| crystal | symmetry | case | functional | remark | result | measured |
|---|---|---|---|---|---|---|
| Na₂Ni₂CS | #99 | (001) in-plane biaxial strain of +2%, no out-of-plane cell relaxation | PBEsol | - | near-Fermi-level density of states (DOS, window half-width ≈ 0.2 eV) 0.440 states/eV per atom; total energy per atom referenced to zero strain 5.113 meV atom⁻¹; mean in-plane normal stress in the tension-positive convention 2.434 GPa | - |
| intermetallic TiAg₃ | #221 | - | TPSS | - | near-Fermi-level density of states (DOS, window half-width ≈ 0.2 eV) 1.363 states/eV per atom; spin polarization P close to the Fermi level 55.49 %; maximum spin magnetic moment on a single atom 1.336 μB | - |
| SnWSe₄ (tin tungsten selenide) | #10 | - | PBEsol | - | near-Fermi-level density of states (DOS, window half-width ≈ 0.2 eV) 0.396 states/eV per atom | - |
| Cs₃HI₂ | #123 | - | PBE+D3(BJ) | - | calculated E_gap 3.01 eV | - |
| HgMg2SeTe2 | P3m1 | +1.2% biaxial strain in the (0001) plane | PBE+D3(BJ) | - | min. optical phonon freq. at Γ (imag. as negative) 22.82 cm^-1 | - |
| GeSiCSn | #156 | (0001) in-plane biaxial strain of +2.4% | HSE06 | doubtful: the step to a band edge, which was taken from another method's bands, may not hold here | calculated E_gap 0.00 eV | - |
| ReMoO₆ (rhenium molybdenum oxide) | - | two-dimensional structure | LDA | - | near-Fermi-level density of states (DOS, window half-width ≈ 0.2 eV) 0.190 states/eV per atom | - |
| ordered W₀.₅Mo₀.₅Te₂ | #187 | - | rev-vdW-DF2 | - | bulk elastic modulus 40 GPa | - |
| MgSiN₂ | #166 | - | MACE-MPA-0+D3(BJ) (machine-learned potential) | - | atomic volume 8.4 Å^3/atom | - |
| Li₆MnCl₈ (lithium manganese chloride) | #225 | - | r²SCAN | - | net magnetization 0.33 Bohr magnetons per atom | - |
| HfNb₅N₆ (hafnium niobium nitride) | #187 | - | PBEsol | - | atomic volume 10.6 Å^3/atom | - |
| MnFeNi6 | P4/mmm | +2.4% biaxial strain in the (110) plane | SCAN | - | net magnetization 1.39 Bohr magnetons per atom | - |
| PdPtSeTe | #25 | - | LDA | doubtful | near-Fermi-level density of states (DOS, window half-width ≈ 0.2 eV) 0.185 states/eV per atom | - |
| KAgTe (potassium silver telluride) | #129 | - | PBEsol | - | directionally averaged hole effective mass (harmonic mean) 0.296 mₑ; G_VRH 11.96 GPa; E_VRH 31.13 GPa; stiffness matrix element C11 52.58 GPa; stiffness matrix element C12 8.19 GPa | - |
| zinc-blende ZnS | - | [001]–[110] shear strain: +1.2% | PBEsol | - | average distance from each atom to its closest neighbor 2.316 Å; shortest Zn–X distance (X in the first shell) 2.316 Å; largest Zn–ligand distance in the first coordination shell 2.323 Å | - |
| LiHV2O6 | R3 | - | PBE | - | atomic volume 9.0 Å^3/atom | - |
| ordered W₀.₂₅Mo₀.₇₅N | #12 | (100) in-plane biaxial strain of +1.2% | PBEsol | - | atomic volume 10.0 Å^3/atom | - |
| NaPbVO₄ (sodium lead vanadium oxide) | #62 | - | PBE+U | - | net magnetization 0.00 Bohr magnetons per atom | - |
| HfTaC₂ (hafnium tantalum carbide) | #123 | - | PBEsol | - | near-Fermi-level density of states (DOS, window half-width ≈ 0.2 eV) 0.262 states/eV per atom; average Fermi velocity 8.119 10⁵ m/s; G_VRH 225.5 GPa; E_VRH 540.6 GPa; stiffness matrix element C11 582.1 GPa; stiffness matrix element C12 193.0 GPa | HfTaC2 (alloy, Fm-3m): Young's modulus = 559.3 GPa |
| LaLuAl₂O₆ (lanthanum lutetium aluminum oxide) | #121 | +3.6% [001] uniaxial strain | PBE | - | electron band mass 0.75 mₑ | - |
| CsKO (cesium potassium oxide) | #216 | (111) in-plane biaxial strain of -0.8% | LDA | - | unit-cell parameter a 6.600 Å; calculated density 4.346 g/cm^3; average distance from each atom to its closest neighbor 2.837 Å; shortest O–X distance (X in the first shell) 2.829 Å; largest O–ligand distance in the first coordination shell 2.943 Å; strain along the (111) plane normal 1.850 % | - |
| LiBiHfTiO₆ | #216 | at 9 GPa | PET-OMat-S (machine-learned potential) | - | atomic volume 12.1 Å^3/atom | - |
| ordered Hg₀.₅Zn₀.₅Te | #115 | - | PBEsol | - | unit-cell parameter a 4.434 Å; unit-cell parameter c 6.304 Å; calculated density 6.984 g/cm^3; average distance from each atom to its closest neighbor 2.683 Å | - |
| cubic SrRuO₃ | #221 | - | WC | - | spin polarization P close to the Fermi level 9.06 % | - |
| ordered GeS₀.₅Se₁.₅ | #5 | - | PBEsol | - | electron band mass 0.54 mₑ | - |
| HfC | Fm-3m | on the lattice of TaC | MACE-MPA-0 (machine-learned potential) | - | bulk elastic modulus 410 GPa | unstrained HfC (Fm-3m): bulk modulus = 241 GPa (298 K) |
| rutile HfO₂ | - | (001) in-plane biaxial strain of -1.5% | PET-OMat-S (machine-learned potential) | - | min. optical phonon freq. at Γ (imag. as negative) 93.56 cm^-1 | - |
| ordered Ge₀.₅Si₂.₅N₄ | #82 | (001) in-plane biaxial strain of +0.8% | HSE06@PBE | - | calculated E_gap 5.00 eV | - |
| ScInGaAlN₄ | #1 | P1 configuration, 67% heteroatomic pairs | PET-OMAD-S (machine-learned potential) | - | formation energy from the elements -0.93 eV/atom | - |
| B1 AlN | - | - | PET-OMat-S (machine-learned potential) | - | G_VRH 187.5 GPa; E_VRH 441.3 GPa; total energy per atom referenced to the wurtzite (B4) structure 178.0 meV atom⁻¹; ν_H 0.177; polycrystalline longitudinal sound velocity 10.87 km/s; polycrystalline transverse sound velocity 6.811 km/s | AlN (P63mc): shear modulus = 130 GPa, Young's modulus = 310 GPa (ceramic, 99.8% purity), Poisson's ratio = 0.25 (ceramic, 298 K), longitudinal speed of sound = 10.4 km/s, transverse speed of sound = 6280 m/s (ceramic) |
| BaPd2Sb2 | P4/mmm | - | PET-OMat-S (machine-learned potential) | - | min. optical phonon freq. at Γ (imag. as negative) 46.47 cm^-1 | - |
| TaMoSn₂S₈ (tantalum molybdenum tin sulfide) | #25 | (010) in-plane biaxial strain of +0.5% | r²SCAN | - | near-Fermi-level density of states (DOS, window half-width ≈ 0.4 eV) 0.327 states/eV per atom | - |